Benchmark for (NH4)2AlB5O10·4H2O (C2221)

### Volume
| source | value | notes |
|---|---|---|
| lab | 9.12 Å³/atom | 293 K, diffraction |
| DFT-r2SCAN | 8.89 Å³/atom | calculated |